Calculated properties

## C15 ScAl2, pressure: 9 GPa
PET-OMat-S (machine-learned potential) results
cell volume per atom: 16.7 Å³ per atom

## TiO2 (space group P3121)
AM05 results
electron band mass: 1.15 m_0
expt.: TiO2 (anatase, I41/amd): electron mass = 1 m_e (smallest effective mass, slightly oxygen-deficient)

## Cu2ZnO4 (space group I41/amd)
DFT (PBE) results
cell volume per atom: 11.7 Å³ per atom

## HfTiTaNbN4 (space group P2/m)
DFT (PBE) results
cell volume per atom: 10.8 Å³ per atom

## NaAsSSe (space group R3m), on the lattice of NaSbSSe
HSE06@PBE results
computed lowest direct bandgap: 1.950 eV

## Ga3AlN4 (space group P3m1), +3.6% shear strain between [0001] and [1-100]
GFN1-xTB (tight binding) results
E_strained − E_unstrained: 2.155 meV atom⁻¹
shearing stress: 1.492 GPa

## macedonite (PbTiO3)
SCAN results
cell volume per atom: 12.6 Å³ per atom
expt.: volume = 12.68 Å³/atom (298 K, diffraction)

## Na3Eu3GeAs4 (space group P63mc)
PBE+U results
cell volume per atom: 27.9 Å³ per atom

## Pb3HfZr2S9 (space group Cmmm)
r2SCAN meta-GGA results
computed band gap: 0.99 eV

## Ni3Sn2Sb2 (space group Cm)
AM05 results
N(E) within ~0.2 eV of EF: 0.409 states/eV per atom

## GaAl2Sb3 (space group P3m1), +2.4% biaxial strain in the (10-10) plane
PET-OMAD-S+D3(BJ) (machine-learned potential) results
E_strained − E_unstrained: 10.25 meV atom⁻¹
direction-averaged in-plane stress σip (positive for tension): 2.382 GPa

## CoPtCuNi (space group P4mm), on the lattice of CoPtPdNi
DFT (PBEsol) results
net magnetization: 0.63 Bohr magnetons per atom

## LuSi2NbO8 (space group I-4m2), +3% biaxial strain in the (001) plane
DFT-LDA results
computed lowest direct bandgap: 2.808 eV

## Tl4O3, atomically thin sheet, -2% in-plane biaxial strain
DFT-LDA results
conduction band minimum below the vacuum level: 3.81 eV

## Li2ZrTeO6 (space group R3)
DFT-LDA results
electron band mass: 0.81 m_0

## Ta8Nb2C5 (space group C2/m), +4.5% strain along the [100] axis, no transverse cell relaxation
DFT (PBEsol) results
N(E) within ~0.4 eV of EF: 0.345 states/eV per atom
E_strained − E_unstrained: 38.80 meV atom⁻¹
applied uniaxial stress (σ > 0 for tension): 18.88 GPa

## TaO (space group Pm-3m)
r2SCAN meta-GGA results
K0: 283 GPa

## ZrWCB (space group R3m), shear strain of +2.25% between the [0001] and [1-100] directions
rev-vdW-DF2 results
N(E) within ~0.2 eV of EF: 0.407 states/eV per atom
average vF: 4.413 10⁵ m/s
E_strained − E_unstrained: 4.062 meV atom⁻¹
shearing stress: 4.827 GPa

## ScSr2TaO6 (space group Pmm2)
DFT (PBE) results
D_calc: 6.035 g/cm3
mean NN distance: 2.134 Å
lattice constant a: 4.069 Å
cell length b: 8.229 Å
c lattice constant: 4.086 Å
mean distance between the strontium site and the 6 closest atoms: 2.759 Å

## B4PAs2Sb (space group Pmm2)
DFT (PBE) results
formation energy: 0.03 eV atom⁻¹

## Co2GaSn (space group P4/mmm), pressure: 9 GPa
DFT (PBE) results
cell volume per atom: 13.2 Å³ per atom

## NaZnP (space group P4/nmm), -1.5% [001] uniaxial strain
HSE06@PBE results
computed band gap: 1.64 eV

## Ir2TlPb2 (space group P-3m1), +2.4% [0001] uniaxial strain
DFT (PBEsol) results
electronic density of states at the Fermi level N(EF): 0.338 states/eV per atom
E_strained − E_unstrained: 1.939 meV atom⁻¹
applied uniaxial stress (σ > 0 for tension): 1.172 GPa

## Pt3Cu4Al5 (space group Cmm2)
EAM (force field) results
remark: doubtful: it relaxed to a cell whose proportions differ from the given one's by over 8%
cell volume per atom: 14.5 Å³ per atom